Computed values

TaSnSe₄ (P2/m, no. 10) by LDA (remark: doubtful: it includes the strain energy of another functional's geometry) → E_form -0.5 eV/atom
WMo₂Si₆ (C222, no. 21), (001) facet, d_slab = 13.2 Å by HSE06 (remark: doubtful: the step to a band edge, which was taken from another method's bands, may not hold here) → computed band gap Eg 0.0 eV
HfTiC (R3m) by vdW-DF-C09 → E_form -0.7 eV/atom
Pt₂CuAl (P4/mmm, no. 123) by LDA → cell length a 3.912 Å, lattice parameter c 3.470 Å
Ba₂Te₃ (I4₁md, no. 109), (110) facet, d_slab = 4.7 Å by WC → VBM depth below vacuum 4.1 eV
NiBi₂SnO₆ (R3, no. 146) by PBEsol → highest spin magnetic moment among all atomic sites 1.537 Bohr magnetons
Ca₂SnGe (Amm2, no. 38), (010) facet, d_slab = 9.4 Å by PBE → surface energy per unit area 0.8 J m-2
InAl₃N₄ (P3m1, no. 156), V_In× defect, supercell size: 32 atoms by PBE → average outward relaxation of the first-neighbor shell around the defect 0.076 Å, largest atomic shift in the host crystal 0.203 Å
Ca₄Hf₃ZrTe₁₂ (P1̄, no. 2) by PET-MAD-S 1.6 (machine-learned potential) → volume 31 Å3/atom
rhombohedral bismuth iron oxide (R3c, no. 161) by PBE → highest spin magnetic moment among all atomic sites 3.886 Bohr magnetons; vs expt.: ordered moment 3.9 μB (for Fe, give or take 0.2, including the spin that spreads onto neighbouring oxygen, at 5 K, by inelastic neutron scattering, on a single crystal)
In₄AlSb₅ (R3m, no. 160) by PET-OMat-S (machine-learned potential) → bulk modulus 41 GPa
PbSn (Pmma, no. 51), (110) facet, d_slab = 11.8 Å by PET-OMat-S (machine-learned potential) → surface energy per unit area 0.0 J m-2
HfTi₃Si₂Ge₂ (Fmmm, no. 69) by PET-OMat-S (machine-learned potential) → volume 16 Å3/atom
Pb₃SeTe₂ (P3̄m1, no. 164), (101̄0) facet, d_slab = 3.9 Å by PBE → electron affinity χ 4.0 eV
beta-ferrous telluride, Fe_Te× defect, supercell size: 32 atoms by rVV10 → average DOS within approximately ±0.4 eV of the Fermi level 0.717 states/eV per atom, spin polarisation in the vicinity of the Fermi level 12.13 %, total spin magnetic moment of the cell 35.38 Bohr magnetons, highest spin magnetic moment among all atomic sites 2.942 Bohr magnetons
ZrTa₂C₃ (P3̄m1, no. 164), (112̄0) facet, d_slab = 9.6 Å by r²SCAN → surface energy per unit area 3.5 J m-2